Q: What does r²SCAN give for 1T-PdSe2 (space group P-3m1) (at 5 GPa)?
A: The volume is 18.9 Å³/atom.
Measurements on PdSe2 (Pbca) at ambient pressure find a volume of 21.20 Å³/atom (diffraction).

Task: estimate the HSE result for tetragonal AuPtZn2Ba (space group I4mm, No. 107).
Answer: volume 22.4 Å³/atom

Q: What does r2SCAN+D3(BJ)-ATM give for WRuIr2 (space group Ama2)?
A: The volume is 14.2 Å³/atom.

Q: What does GGA-PBEsol give for monoclinic Zn2CdMgSe3S (space group Cm, No. 8)?
A: The volume is 23.8 Å³/atom.

Task: estimate the GGA-PBEsol result for trigonal AlCo2Si2 (space group P-3m1, No. 164) (-0.75% equibiaxial strain in (10-10)).
Answer: volume 11.9 Å³/atom

Task: estimate the PBEsol+D3 result for hexagonal MgSi5 (space group P-6m2, No. 187).
Answer: volume 14.8 Å³/atom

Task: estimate the r²SCAN result for trigonal Eu2O2Se (space group P-3m1, No. 164).
Answer: volume 18.6 Å³/atom

Q: What does GGA-PBEsol give for tetragonal GaPdMg5 (space group P4/mmm, No. 123)?
A: The volume is 19.8 Å³/atom.

Task: estimate the optB88-vdW result for Bi2Te3-type In2Te3 (space group R-3m, No. 166) (+4.5% uniaxial strain parallel to [11-20]).
Answer: volume 32.9 Å³/atom
When unstrained In2Te3 (F-43m) is measured, the volume is 35.18 Å³/atom (diffraction).

Q: What does PET-OMAD-S (machine-learned potential) give for triclinic SnAgF6 (space group P-1, No. 2) (-1.5% equibiaxial strain in (001))?
A: The volume is 15.0 Å³/atom.
When unstrained SnAgF6 (P-1) is measured, the volume is 14.73 Å³/atom (diffraction).

Q: What does r²SCAN give for SrGeP2O8 (space group C2/m) (+0.5% uniaxial strain along [010])?
A: The volume is 12.2 Å³/atom.
In experiments on unstrained SrGeP2O8 (C2/c), the volume is 12.17 Å³/atom (293 K, diffraction).

Task: estimate the PET-OMAD-S (machine-learned potential) result for orthorhombic Al2RhIr (space group Cmme, No. 67).
Answer: volume 13.7 Å³/atom

Q: What does vdW-DF-cx give for LaSbO4 (space group I41/a)?
A: The volume is 14.3 Å³/atom.

Task: estimate the GGA-PBEsol result for trigonal Ta2TiSiC4 (space group P3m1, No. 156).
Answer: volume 12.7 Å³/atom

Task: estimate the PET-OMAD-S (machine-learned potential) result for orthorhombic PtCs2Cl2Br2 (space group Pmm2, No. 25) (-2% equibiaxial strain in (001)).
Answer: volume 37.1 Å³/atom

Task: estimate the PET-OMAD-S+D3(BJ) (machine-learned potential) result for monoclinic Sn2LiI5 (space group C2, No. 5).
Answer: volume 34.4 Å³/atom

Task: estimate the HSE result for hexagonal Ti2Si3 (space group P6_3/mmc, No. 194).
Answer: volume 16.3 Å³/atom

Task: estimate the GGA-PBEsol result for Ti3CuAl2 (space group P2/m).
Answer: volume 15.1 Å³/atom

Q: What does GGA-PBEsol give for tetragonal NbInO3 (space group P4mm, No. 99) (remark: doubtful: it relaxed to a cell whose proportions differ from the given one's by over 8%)?
A: The volume is 15.1 Å³/atom.

Task: estimate the HSE03 result for Nb5Pt3 (space group Cmmm).
Answer: volume 16.6 Å³/atom

Task: estimate the B1WC result for cristobalite-type AlPO4 (space group I-4, No. 82) (-3% equibiaxial strain in (001)).
Answer: volume 15.2 Å³/atom
Experimentally, unstrained AlPO4 (P3121) has a volume of 12.89 Å³/atom (diffraction).

Q: What does OFR2 give for tetragonal NbNaO3 (space group P4mm, No. 99)?
A: The volume is 12.4 Å³/atom.
Experiment gives NbNaO3 (Pbcm) a volume of 11.88 Å³/atom (diffraction).

Task: estimate the r²SCAN result for chalcopyrite MgSiP2 (+1% uniaxial strain parallel to [110]).
Answer: volume 20.9 Å³/atom
Experimentally, unstrained MgSiP2 (I-42d) has a volume of 20.65 Å³/atom (diffraction).

Task: estimate the optPBE-vdW result for rhombohedral Ga2SeTe2 (space group R-3m, No. 166).
Answer: volume 26.4 Å³/atom